[PBE+D3(BJ)] Hf₃SSe₃Te₂ (Cm), ultrathin sheet, 2-layer stack: work function Φ = 4.9 eV
[RPBE] face-centered cubic Cu, (1 1 1) facet, 4.2 Å slab: work function Φ = 4.6 eV; vs measured: work function = 4.94 eV (fcc, (111) face, photoemission spectral width with He I)
[PBEsol] D019 MgCd₃, (0001) facet, 7.5 Å slab: work function Φ = 4.1 eV
[PBE] rock-salt ZnO (Fm3̄m), (1 1 0) facet, 10.6 Å slab: work function Φ = 5.0 eV; vs measured: ZnO (P63mc): work function = 4.6 eV (catalyst support, n-type)
[PBEsol] W2C (Pbcn), (001) surface, 10.4 Å film: work function Φ = 4.0 eV; vs measured: W2C (phase not stated): work function = 4.58 eV (Richardson constant 190 A/cm2K2)
[PBEsol] NiCu₂ (Immm), (1 1 0) facet, 10.2 Å slab: work function Φ = 5.1 eV
[SCAN] Hf3S5Se, As substituting for S (site 1 of 2) in a sheet, 20% As (remark: doubtful): work function Φ = 6.3 eV
[PBE] ZrCl, sulfur dopant on a chlorine site (S_Cl) in a sheet, 25% S-doped (remark: doubtful): work function Φ = 5.4 eV
[PBEsol] RuNiGe₂ (P2₁), (0 0 1) facet, 9.5 Å slab: work function Φ = 4.6 eV
[PBE] Ta₃SeS₅, ultrathin sheet (remark: doubtful): work function Φ = 5.8 eV
[HSE06] KYF2I2 (R3m), sheet, 1 layer (remark: doubtful): work function Φ = 7.0 eV
[PBEsol] alpha-CTa₂, (112̄0) facet, 4.6 Å slab: work function Φ = 3.7 eV
[PBE+D3(BJ)] TaSSe (P6₃mc), ultrathin sheet, 2-layer stack (remark: doubtful): work function Φ = 5.7 eV
[rev-vdW-DF2] 3R-NbS2 (R3m), sheet, 4 layers: work function Φ = 6.3 eV
[PBE] Ti3Co2NiSi3 (Amm2), (110) surface, 3.5 Å film: work function Φ = 3.9 eV
[r2SCAN] Sb₃GaSe₄Te₂, neutral antisite tellurium on the antimony sublattice (Te_Sb) (next to 6 Se) in a sheet, 20-atom host supercell (remark: doubtful): work function Φ = 4.8 eV
[PBE+rVV10L] CoNiSi4 (P4/mmm), (101) surface, 9.2 Å film: work function Φ = 5.1 eV
[r2SCAN] Li₂Mg₄CoAu (R3̄m), (112̄0) facet, 11.3 Å slab: work function Φ = 3.9 eV
[PBE] L21 ScCu₂In, (1 1 0) facet, 9.1 Å slab: work function Φ = 4.0 eV
[PBE+D3(BJ)] WTe₂ (Pmn2₁), ultrathin sheet, 2-layer stack (remark: doubtful: the result may have an error that comes from the set-up or the analysis): work function Φ = 4.4 eV; vs measured: WTe2 (Pmn21): work function = 4.9 eV ((001) face, laser ARPES)
[optB86b-vdW] Al₂Cu, (001)-oriented film, ~13 Å thick ({111} of the parent cubic lattice), outermost Cu replaced by Ni: work function Φ = 4.5 eV
[optB88-vdW] IrPt₃ (P4/mmm), (1 1 0) facet, 5.9 Å slab: work function Φ = 5.9 eV
[vdW-DF-C09] HfSeTe (P3m1), ultrathin sheet, 4-layer stack (remark: doubtful): work function Φ = 5.0 eV
[AM05] AgCuIn₄ (I422), (1 0 0) facet, 10.2 Å slab: work function Φ = 3.7 eV
[PBE] Zr2N (P42/mnm), (100) surface, 5.4 Å film: work function Φ = 2.6 eV
[HSE06+D3(BJ)-ATM] K₅Ba₂Sb₃, (100)-oriented film, ~9 Å thick, indexed on the ordered crystal's axes, outermost K replaced by Rb (remark: doubtful: this k-mesh is coarse for a metal): work function Φ = 2.4 eV
[PBE] Hf₂ZrTiO₈ (Cmm2), (0 1 0) facet, 3.4 Å slab: work function Φ = 5.7 eV
[PBEsol] CoSi₂, (110)-oriented film, thickness ≈ 11 Å, Cu substituted for the outermost Si: work function Φ = 4.7 eV
[PBE] PbS₂ (I4/mcm), (1 0 0) facet, 6.1 Å slab (remark: doubtful): work function Φ = 4.8 eV
[PBE] MoPt (Pmma), (100) surface, 9.0 Å film: work function Φ = 5.1 eV
[PBE] Ti₃MoN₂ (Imm2), (1 0 0) facet, 4.1 Å slab: work function Φ = 3.4 eV
[PBE] MnAs (Pnma), (1 0 0) facet, 5.4 Å slab: work function Φ = 4.6 eV